{"compound": "TiPt2S6", "space_group": "R-3", "system": "at 1.5 GPa", "method": "B3PW91", "calculated smallest direct gap [eV]": 2.078}
{"compound": "CaBrCl", "space_group": "Cmmm", "method": "r²SCAN", "lattice constant a [Å]": 8.994, "lattice constant b [Å]": 9.711, "lattice constant c [Å]": 4.262, "density [g/cm³]": 2.773, "mean distance to the nearest neighbour [Å]": 2.794}
{"compound": "Y2Pb", "space_group": "P4/nmm", "system": "on the lattice of Y2Sb", "method": "HSE", "elastic constant C33 [GPa]": 163.7, "elastic constant C44 [GPa]": 39.52, "Poisson's ratio (Hill average)": 0.254, "longitudinal speed of sound in a polycrystal [km/s]": 4.104, "transverse speed of sound in a polycrystal [km/s]": 2.356, "elastic Debye temperature [K]": 256.1}
{"compound": "orthorhombic NaS", "space_group": "Cmce, No. 64", "method": "SevenNet-0 (machine-learned potential)", "remark": "doubtful: it relaxed to a cell whose proportions differ from the given one's by over 8%", "bulk modulus [GPa]": 19}
{"compound": "tetragonal WNb5HfN7", "space_group": "I4mm, No. 107", "method": "GGA-PBEsol", "formation energy [eV/atom]": -1.2}
{"compound": "Ag2As2SeS", "space_group": "Pc", "method": "r2SCAN+D3(BJ)", "mean distance from the Ag site to its 4 nearest neighbours [Å]": 2.648}
{"compound": "rhombohedral Hg4PbMg2Se7", "space_group": "R3m, No. 160", "system": "under an applied pressure of 2 GPa", "method": "HSE", "calculated smallest direct gap [eV]": 0.755}
{"compound": "tetragonal BiZnSrSb", "space_group": "I4/mmm, No. 139", "method": "PET-OMat-S (machine-learned potential)", "elastic constant C44 [GPa]": 19.43, "Poisson's ratio (Hill average)": 0.282, "longitudinal speed of sound in a polycrystal [km/s]": 3.037, "transverse speed of sound in a polycrystal [km/s]": 1.673, "elastic Debye temperature [K]": 180.2}
{"compound": "rhombohedral GaMo3Nb3Ge", "space_group": "R3, No. 146", "system": "at the lattice parameters of Nb3Mo3SnGe", "method": "PET-OMAD-S (machine-learned potential)", "elastic constant C44 [GPa]": 83.96, "Poisson's ratio (Hill average)": 0.293, "longitudinal speed of sound in a polycrystal [km/s]": 5.406, "transverse speed of sound in a polycrystal [km/s]": 2.924, "elastic Debye temperature [K]": 382.0}
{"compound": "hexagonal PdAg3Co12", "space_group": "P-6m2, No. 187", "system": "at the lattice parameters of Co12Cu3Pd", "method": "LDA", "density of states within about 0.4 eV of the Fermi level [states/eV per atom]": 1.105, "spin polarisation near the Fermi level [%]": -21.47, "largest spin moment on one atom [μB]": 1.470}
{"compound": "hexagonal ordered In0.5Ga0.5S0.5Se0.5", "space_group": "P63mc, No. 186", "method": "HSE06+D3(BJ)", "calculated smallest direct gap [eV]": 1.551}
{"compound": "monoclinic AuCl3", "space_group": "P21/c, No. 14", "system": "(001) plane strained biaxially by +1%", "method": "rev-vdW-DF2", "remark": "doubtful", "hole mass (harmonic mean over directions) [m_e]": 1.993}
{"compound": "monoclinic C8H7Cl4N2O2", "space_group": "P21/m, No. 11", "system": "under an applied pressure of 1.5 GPa", "method": "r2SCAN+D3(BJ)", "density of states within about 0.4 eV of the Fermi level [states/eV per atom]": 0.046}
{"compound": "trigonal ordered Si1.5Sn0.5C", "space_group": "P3m1, No. 156", "system": "under an applied pressure of 12 GPa", "method": "r2SCAN-L", "density of states within about 0.4 eV of the Fermi level [states/eV per atom]": 0.132}
{"compound": "triclinic Bi4Rh3CoP4", "space_group": "P1, No. 1", "system": "(100) plane strained biaxially by -1%", "method": "r²SCAN", "volume [Å³/atom]": 19}
{"compound": "TbInS2", "space_group": "R-3m", "method": "GGA-PBEsol", "formation energy [eV/atom]": -1.4}
{"compound": "orthorhombic TaTi3CN", "space_group": "Amm2, No. 38", "method": "r²SCAN", "remark": "doubtful: it includes the strain energy of another functional's geometry", "formation energy [eV/atom]": -1.1}
{"compound": "tetragonal Ta2CuO6", "space_group": "P-421m, No. 113", "method": "r²SCAN", "mean electron effective mass [m_e]": 1.49}
{"compound": "hexagonal In5AuY3", "space_group": "P-62m, No. 189", "method": "HSE", "elastic constant C33 [GPa]": 119.0, "elastic constant C44 [GPa]": 56.20, "Poisson's ratio (Hill average)": 0.270, "longitudinal speed of sound in a polycrystal [km/s]": 3.896, "transverse speed of sound in a polycrystal [km/s]": 2.187, "elastic Debye temperature [K]": 249.2}
{"compound": "tetragonal BiCaBa", "space_group": "P4/nmm, No. 129", "method": "mBEEF", "volume [Å³/atom]": 40}
{"compound": "cubic FeBaO3", "space_group": "Pm-3m, No. 221", "system": "uniaxially strained by -1.2% along [111]", "experiment": "unstrained FeBaO3 (cubic perovskite, Pm-3m): saturation moment per atom 0.7 μB (powder, in a saturating field, magnetisation)", "method": "SCAN", "net magnetic moment [μB/atom]": 0.8}
{"compound": "Zr4BN3", "space_group": "Pm-3m", "system": "at 8 GPa", "method": "HSE", "volume [Å³/atom]": 12}
{"compound": "tetragonal ordered ZnSe0.8Te0.2", "space_group": "I4/mmm, No. 139", "method": "GGA-PBEsol", "density of states within about 0.2 eV of the Fermi level [states/eV per atom]": 0.341}
{"compound": "MgZnPt6", "space_group": "Fm-3m", "system": "-0.8% biaxial strain in the (111) plane", "method": "BEEF-vdW", "density of states within about 0.2 eV of the Fermi level [states/eV per atom]": 0.965, "energy relative to the unstrained cell [meV/atom]": 2.037, "mean in-plane stress, positive in tension [GPa]": -2.689}
{"compound": "hexagonal Co3Ir3W2", "space_group": "P-6m2, No. 187", "method": "GGA-PBEsol", "volume [Å³/atom]": 13}
{"compound": "Li2CdSiS2Se2", "space_group": "Pc", "method": "r²SCAN", "hole mass (harmonic mean over directions) [m_e]": 1.008, "median energy of the optical transitions [eV]": 6.718, "energy relative to the Fmm2 order [meV/atom]": -2.940}
{"compound": "trigonal Al2Ga4PSb5", "space_group": "P3m1, No. 156", "method": "GGA-PBEsol", "volume [Å³/atom]": 27}
{"compound": "monoclinic CoI3", "space_group": "C2/m, No. 12", "system": "uniaxially strained by -0.8% along [010]", "method": "SCAN0", "calculated smallest direct gap [eV]": 2.588}
{"compound": "monoclinic Cu3Au2YO6", "space_group": "C2/m, No. 12", "method": "MACE-MPA-0 (machine-learned potential)", "bulk modulus [GPa]": 79}
{"compound": "orthorhombic Al5Pt3Ti", "space_group": "Imm2, No. 44", "system": "uniaxially strained by +1% along [100]", "method": "WC", "density of states within about 0.2 eV of the Fermi level [states/eV per atom]": 0.590}
{"compound": "tetragonal ZnNi3Hf4", "space_group": "P4/mmm, No. 123", "method": "r²SCAN", "calculated band gap [eV]": 0.0}
{"compound": "ZnAlSbSe", "space_group": "R3m", "method": "r²SCAN", "density [g/cm³]": 4.638, "mean distance to the nearest neighbour [Å]": 2.514, "lattice constant a [Å]": 4.224, "lattice constant c [Å]": 20.38, "mean distance from the Sb site to its 4 nearest neighbours [Å]": 2.609}